Computed values

Calculations on rhombohedral CrBr3 with r2SCAN yield a largest on-site spin moment of 3.045 μB. Experimentally, CrBr3 (R-3) has an ordered moment of 2.74 μB (rhombohedral layered, for Cr, 6 K, neutron powder diffraction). Calculations on zinc-blende Sn0.5Ge0.5 with PBEsol yield a volume of 28.6 Å³ per atom. Calculations on ordered Zr0.5Ti0.5Si (space group Pmc21) with rSCAN yield an electronic DOS in a window of about ±0.4 eV centered on the Fermi energy of 0.353 states/eV per atom. With MACE-MPA-0 (machine-learned potential), we obtain for the Nb-Co compound Nb3Co8 (space group C2/m) a volume of 12.7 Å³ per atom. Calculations on the (100) surface of ordered Mg0.5Zn0.5F2 (space group P-421m) (7.1 Å film) with SevenNet-l3i5 (machine-learned potential) yield a surface energy σ of 0.53 J/m². Calculations on Bi substituting for Te in ZrTe2 (space group P-3m1) (under -0.75% of biaxial strain in the (0001) plane, 1 in 18) with LDA yield an electronic DOS in a window of about ±0.4 eV centered on the Fermi energy of 0.397 states/eV per atom. Calculations on In incorporated on the Cd sublattice (In_Cd) in Li-Au-Cd compound Li2AuCd (space group Fm-3m) (1 in 8) with r2SCAN+D4 yield an electronic DOS in a window of about ±0.4 eV centered on the Fermi energy of 0.279 states/eV per atom. Calculations on NaAu3 (space group Fm-3m) with r2SCAN (remark: doubtful) yield an electronic DOS in a window of about ±0.4 eV centered on the Fermi energy of 0.236 states/eV per atom. With PBEsol, we obtain for a neutral vacancy on the C sublattice (V_C) in HfZrCO (space group R3m) (28-atom cell) an electronic DOS in a window of about ±0.4 eV centered on the Fermi energy of 0.385 states/eV per atom. Calculations on zinc-blende GaN (space group F-43m) with PBE0@PBE yield a theoretical lowest direct bandgap of 3.648 eV. In experiments on GaN (F-43m), the band gap is 3.28 eV (zincblende). With PBE, we obtain for a neutral vacancy on the Lu sublattice (V_Lu) in Lu2CdS4 thiospinel (28-atom cell) (remark: doubtful: the moment doesn't fit the electron count, so bands are partly filled on this k-mesh) a theoretical largest spacing between adjacent energy levels near the Fermi level of 1.046 eV and a theoretical occupied-unoccupied gap of 0.000 eV. Measurements on undoped Lu2CdS4 (Fd-3m) find a band gap of 2.5 eV (powder, 300 K, optical). Calculations on Al4GeO8 (space group C2/m) with vdW-DF-cx yield a hole effective mass (harmonic mean over directions) of 4.828 m_e. With PBEsol, we obtain for a (001) surface slab of Pt-Al compound PtAl (about 7 Å thick) an electronic DOS in a window of about ±0.2 eV centered on the Fermi energy of 0.321 states/eV per atom. Calculations on the (110) surface of TaP (space group I41md) (3.5 Å film) with PBE yield a work function Φ of 4.24 eV. Calculations on a 2D sheet of ordered In0.5Ga0.5S (space group R3m) (2 layers) with PBE+D3(BJ) (remark: doubtful) yield a CBM depth below vacuum of 4.85 eV. With vdW-DF-C09, we obtain for neutral W on the Te site (W_Te) (site 6 of 8) in ordered W0.5Mo0.5Te2 (space group Pm) (24-atom cell, from the pure elements) (remark: doubtful: it includes the strain energy of another functional's geometry) a defect formation enthalpy ΔHf of 4.03 eV. Calculations on the (11-20) surface of ordered Sc0.5Ga0.5N (space group P3m1) (10.1 Å film) with PBEsol yield a CBM depth below vacuum of 2.44 eV. Calculations on BiAsSb6Se12 (space group Pm) with PBE+D3 (remark: doubtful: it includes the strain energy of another functional's geometry) yield a formation energy from the elements of -0.25 eV per atom. Calculations on the (11-20) surface of iron antimonide FeSb (space group P63/mmc) (4.0 Å film) with PET-OMat-S (machine-learned potential) yield a surface energy σ of 0.88 J/m². With LDA, we obtain for the Sc-Fe-Co-Rh compound Sc4FeCo3Rh4 (space group P2/m) (remark: doubtful: it includes the strain energy of another functional's geometry) a formation energy from the elements of -0.53 eV per atom. Calculations on the (11-20) surface of Pb2CGe (space group R3m) (6.2 Å film) with PBE (remark: doubtful: the cells may differ in a second way, such as a distortion that only some of them made, so their differences needn't come from the stated change) yield a work function Φ of 3.45 eV. With PBE, we obtain for α-LiSiNO a unit-cell edge length a of 5.235 Å, a unit-cell parameter b of 6.411 Å, a c of 4.789 Å, a density of 2.688 g/cm³, a mean nearest-neighbour distance of 1.728 Å and a min. internuclear distance of 1.613 Å. In experiments on LiSiNO (Pca21), a = 5.199, b = 6.389, c = 4.74 Å (on the paper's own axes). Calculations on the (100) surface of Al3P2As (space group I-4m2) (9.9 Å film) with PBE yield a CBM depth below vacuum of 4.62 eV. With PBEsol, we obtain for the (010) surface of Hf2VCN2 (space group Imm2) (4.4 Å film) (remark: not the ground state; doubtful) an electronic DOS in a window of about ±0.2 eV centered on the Fermi energy of 0.577 states/eV per atom.